{"compound": "SnPbGe2Si8", "space_group": "P1", "system": "-1.2% biaxial strain in the (010) plane", "method": "r2SCAN meta-GGA", "elastic strain energy [meV atom⁻¹]": 3.530, "mean in-plane stress (negative in compression) [GPa]": -2.084}
{"compound": "rhombohedral ordered Sn0.25Si0.75", "space_group": "R3m", "system": "fixed GeSi3 cell", "method": "GGA-PBEsol", "lowest optical-branch frequency at the BZ center (negative for an imaginary mode) [1/cm]": 26.44}
{"compound": "VPt", "space_group": "P4/mmm", "method": "OFR2", "mean atomic volume [A^3/atom]": 14, "experiment": "volume 14.08 Å³/atom (diffraction)"}
{"compound": "BaTiNb2O8", "space_group": "P-3m1", "method": "rev-vdW-DF2", "mean atomic volume [A^3/atom]": 17}
{"compound": "wurtz-stannite AgCd2GaSe4", "method": "r2SCAN+D4", "ΔE_f [eV/atom]": -0.6}
{"compound": "tetragonal WMo8", "space_group": "I4/mmm", "system": "+3.6% equibiaxial strain in (100), other strain components zero", "method": "r2SCAN meta-GGA", "electronic density of states near the Fermi level (within about 0.2 eV) [states/eV per atom]": 0.566, "elastic strain energy [meV atom⁻¹]": 77.50, "mean in-plane stress (negative in compression) [GPa]": 20.26}
{"compound": "rhombohedral SnSb2Te4", "space_group": "R-3m", "system": "(0001) in-plane biaxial strain of +2.4%", "method": "r2SCAN+rVV10", "unit cell dimension a [angstrom]": 4.437, "unit-cell edge length c [angstrom]": 40.97, "density ρ [g/cm³]": 6.224, "average nearest-neighbor distance [angstrom]": 3.081, "shortest Sn nearest-neighbour distance [angstrom]": 3.153, "distance from Sn to its farthest first-shell neighbor [angstrom]": 3.153, "experiment": "unstrained SnSb2Te4 (trigonal, R-3m): a = 4.298, c = 41.57 Å, density 6.493 g/cm³ (calculated from lattice parameters)"}
{"compound": "rhombohedral ordered Cd0.5Zn0.5S", "space_group": "R3m", "system": "uniaxial strain ε = -2.4% along [0001]", "method": "PBEsol on HSE06 bands with spin–orbit coupling", "remark": "doubtful", "electron mobility (directional average, 300 K) [cm2/V·s]": 399.4, "μ_e along the stress axis at room temperature [cm2/V·s]": 399.1, "mean electron mobility transverse to the applied stress at room temperature [cm2/V·s]": 399.5, "orientation-averaged mobility of holes at room temperature [cm2/V·s]": 31.31, "longitudinal hole mobility μ_h (along the stress, T = 300 K) [cm2/V·s]": 21.73, "average μ_h normal to the stress axis at room temperature [cm2/V·s]": 36.10}
{"compound": "cubic Sn3P4", "space_group": "P-43m", "method": "PET-OMat-S (machine-learned potential)", "lowest optical-branch frequency at the BZ center (negative for an imaginary mode) [1/cm]": 79.44, "directionally averaged lattice thermal conductivity κ_L at room temperature [W m-1 K-1]": 15.51, "isotopically pure lattice thermal conductivity κ_pure at room temperature, averaged over x, y and z [W m-1 K-1]": 17.30}
{"compound": "rhombohedral Ga4AlPAs4", "space_group": "R3m", "method": "r2SCAN meta-GGA", "mean atomic volume [A^3/atom]": 22}
{"compound": "cubic Sn7C", "space_group": "P-43m", "method": "PET-OMAD-S (machine-learned potential)", "B_0 [GPa]": 53}
{"compound": "monoclinic Cs3RbCu2P2", "space_group": "Pm", "system": "-3.6% equibiaxial strain in (100), other strain components zero", "method": "r2SCAN meta-GGA", "remark": "doubtful", "⟨ε_∞⟩": 6.376, "directionally averaged long-wavelength refractive index": 2.525}